Simulation summary

Compound  Symmetry  Case  Functional  Remark  Result  measured
C2 Mn2 Y1  #164  -  r2SCAN  -  D_calc 5.88 g cm⁻³; ΔE vs. competing phases 56 meV atom⁻¹; energy of cohesion 5.41 eV/atom; DOS at the Fermi level 0.36 per eV per atom  -
K4BeAs2  R-3m  (10-17) surface  r2SCAN+rVV10  -  surface energy γ 0.35 J/m²  -
Ga1 In7 P8 S8 Zn8  #160  -  B3LYP  -  calculated band-gap energy 1.85 eV  -
O15 Pb5 Ti3 Zr2(11-1) surface  #8  -  r2SCAN  -  surface energy γ 0.96 J/m²  -
Sn1 Ta8(010) surface  #12  slab: large  RPBE  -  adsorption energy of atomic hydrogen at the GGA-RPBE level -0.93 eV; ΔE_ads(OH) at the RPBE level -1.672 eV; RPBE-calculated ΔE_ads(H) − ΔE_ads(OH) 0.74 eV  -
Y2Hf2N3  C2/m  (20-1) surface  r2SCAN+rVV10  -  workfunction 3.14 eV  -
Ba2 Gd1 Nb1 O6  #87  -  r2SCAN  -  cell volume per atom 15.4 A^3/atom  volume = 15.33 Å³/atom (diffraction)
Co1 Hf1 Ni1  #74  -  r2SCAN  the magnetic order is undecided  magnetic moment per atom 0.00 μB/atom  -
thortveitite (Sc₂Si₂O₇)  -  -  DD-RSH-CAM  -  calculated band-gap energy 8.71 eV  -
Cu1 Mg2(112) surface  #70  -  r2SCAN  -  surface energy γ 1.09 J/m²  -
Pt4 Si4 Y3(101) surface  #71  -  r2SCAN  -  surface energy γ 1.47 J/m²  -
Bi1 Hg1 O3  #167  -  r2SCAN+rVV10  -  bulk modulus 135 GPa  -
N4 Sc5  #166  -  r2SCAN  -  elongation of the equilibrium morphology 1; flatness of the Wulff construction 1.05; average surface energy of the equilibrium crystal shape 1.366 J/m²; ΔEf (5 nm particle) -1.782 eV/atom  -
Cu1 Te4 Y5  #87  -  r2SCAN+rVV10  -  enthalpy of formation -1.30 eV/atom  -
Ba1 Pt3 Si1  #99  neutral barium vacancy (V_Ba)  r2SCAN  -  vacancy-induced Δμ_tot 0.00 μB  -
Ag3 F6 Zn1  #14  -  r2SCAN+rVV10  -  enthalpy of formation -1.65 eV/atom  -
In1 Mg1 Pt1(331) surface  #216  -  r2SCAN+rVV10  -  surface energy γ 1.18 J/m²  -
MnFeGa  P63/mmc  (21-30) surface  r2SCAN  -  surface energy γ 1.75 J/m²  -
Al6 Co5 Li1  #65  -  r2SCAN  -  mean energy for a set of vacant lattice sites 1.08 eV  -
Ta2Mo2C3  C2/m  dilute Sc solute  r2SCAN  -  Sc solution enthalpy -2.18 eV; solution energy of Sc referenced to its chemical potential at saturation 0.06 eV; volume change per Sc solute atom 0.7 Å^3  -
Ge1 O4 Sr2  #139  -  derived from HSE06, and from the study of self-trapping (r2SCAN, with the carrier's self-interaction removed), with any spin-orbit correction  -  calculated Eg (incl. any SOC shift) − STH level depth 3.12 eV  -
Bi7 Cs3 Se12(100) surface  #8  -  r2SCAN  -  surface energy γ 0.27 J/m²  -
Ti6O2N  P-31m  (2-1-11) surface  r2SCAN  -  workfunction 3.71 eV  -
SrZrO3  Pnma  (010) surface  band alignment (HSE06, as a correction to r2SCAN+rVV10)  from the mean of two faces 1.6 eV apart; about 1.6 eV more on a face of like energy  minimum band offset relative to silicon (HSE06) 0.37 eV; HSE06 valence band offset Ev(Si) − Ev(material) for the most stable surface 0.37 eV  -
Ge15 Hf1 Se8 Te8  #1  -  r2SCAN  -  magnetic moment per atom 0.00 μB/atom  -
C1 S1 Sc2  #166  -  HSE06  -  calculated minimum direct band gap 1.12 eV  -
Mg6GeO8  Fm-3m  -  r2SCAN  -  bulk modulus 151 GPa  -
O23 Pb8 Ti8  #6  -  r2SCAN+U  -  bulk modulus 63 GPa  -
Li2 O3 Te1(001) surface  #15  -  r2SCAN+D4  -  surface energy γ 0.13 J/m²  -
ZrBe2  P6/mmm  -  r2SCAN+rVV10  -  cell volume per atom 13.6 A^3/atom  -
Be35 Ir1 O36  #156  -  r2SCAN  -  shear modulus G 151 GPa; elastic modulus 368 GPa  -
Na1 Pt4 Si4  #97  -  r2SCAN  -  enthalpy of formation -0.74 eV/atom  -